Calculated properties

Q: What does DFT-LDA give for Mg3SeTe2 (Imm2) (-1.5% uniaxial strain parallel to [100])?
A: The energy relative to the unstrained cell is 0.947 meV/atom and the uniaxial stress, positive in tension is -0.642 GPa.

Task: estimate the SevenNet-0+D3(BJ) (machine-learned potential) result for Th2N2Se (I4/mmm).
Answer: formation energy -2.00 eV/atom

Task: estimate the RPBE result for barium aluminum tantalate (P4/mmm) (-1% (001) biaxial strain) (remark: doubtful).
Answer: hole mass (harmonic mean over directions) 1.359 m_e

Task: estimate the SevenNet-0 (machine-learned potential) result for ordered Nb0.5Ta0.5Co (P4/mmm).
Answer: volume 14.7 Å³/atom

Q: What does GGA-PBEsol give for Ta2NbVO10 (Pm) (remark: doubtful)?
A: The hole mass (harmonic mean over directions) is 3.077 m_e.

Task: estimate the r²SCAN result for HgZn5S4Se2 (Cm) (+1.5% (001) biaxial strain).
Answer: electron effective mass 0.15 m_e

Q: What does r2SCAN+rVV10 give for LiAgCl2 (R-3m)?
A: The hole mass (harmonic mean over directions) is 1.028 m_e.

Task: estimate the GGA-PBEsol result for SnSi5C6 (P3m1) (-2% uniaxial strain parallel to [1-100]).
Answer: volume 11.1 Å³/atom

Task: estimate the GGA-PBE result for CuInO2 (Pna21).
Answer: computed smallest direct gap 0.520 eV

Task: estimate the revPBE result for Ga2AlN3 (P3m1) (ordered, space group P3m1, 17% unlike pairs) (remark: doubtful: it includes the strain energy of another functional's geometry).
Answer: energy relative to the P3m1 order with 33% unlike pairs -0.945 meV/atom

Task: estimate the PET-OMat-S (machine-learned potential) result for Ru5Ni3 (Pmm2) (-3.6% biaxial strain in the (001) plane, other dimensions held).
Answer: energy relative to the unstrained cell 71.11 meV/atom and mean in-plane stress, positive in tension -27.42 GPa

Q: What does PBE+D3(BJ) give for BiSbGa2Te6 (Pm)?
A: The density of states within about 0.2 eV of the Fermi level is 0.364 states/eV per atom.

Task: estimate the SCAN result for PbCdH4 (P4/mmm).
Answer: density of states within about 0.2 eV of the Fermi level 0.085 states/eV per atom

Task: estimate the HSE06@PBE result for CdMg5O6 (P3m1) (at 8 GPa).
Answer: computed band gap 2.65 eV

Task: estimate the GGA-PBE result for MnNi2 (P-3m1).
Answer: elastic Debye temperature 519.9 K

Q: What does HSE give for HfSSe (P3m1) (+2% uniaxial strain parallel to [11-20]) (remark: doubtful: the step to a band edge, which was taken from another method's bands, may not hold here)?
A: The computed band gap is 1.27 eV.

Task: estimate the r2SCAN+rVV10 result for AgO2 (Cmcm).
Answer: formation energy 0.35 eV/atom

Task: estimate the revPBE+D3(BJ) result for Sb2AsPO10 (C2) (-0.75% uniaxial strain parallel to [001]).
Answer: electron effective mass 0.56 m_e

Task: estimate the vdW-DF-C09 result for YSc4AlN6 (P4mm) (+1% (001) biaxial strain) (remark: doubtful: the average over energy may be far from the value at the Fermi level itself, and can even change the other way).
Answer: density of states within about 0.4 eV of the Fermi level 0.034 states/eV per atom

Q: What does rev-vdW-DF2 give for BaGeF2I2 (R-3m) (same cell size and shape as PbGeF2I2)?
A: The mean distance to the nearest neighbour is 2.813 Å and the mean distance from the Ba site to its 6 nearest neighbours is 3.298 Å.

Task: estimate the GGA-PBEsol result for Fe3Sn (Pm-3m).
Answer: density 9.023 g/cm³, mean distance to the nearest neighbour 2.651 Å, lattice constant a 3.749 Å and mean distance from the Sn site to its 12 nearest neighbours 2.651 Å

Q: What does MACE-MPA-0 (machine-learned potential) give for YMg2 (Fd-3m)?
A: The volume is 26.3 Å³/atom.
Measurements on YMg2 (P63/mmc) find a volume of 25.47 Å³/atom (diffraction).

Q: What does RPBE give for Ni6Al7In2 (R3) (+1.2% uniaxial strain parallel to [1-100])?
A: The computed band gap is 0.00 eV.

Q: What does rev-vdW-DF2 give for a sheet of SnGePCl (+2.25% biaxial strain in its plane)?
A: The ionization potential is 6.03 eV.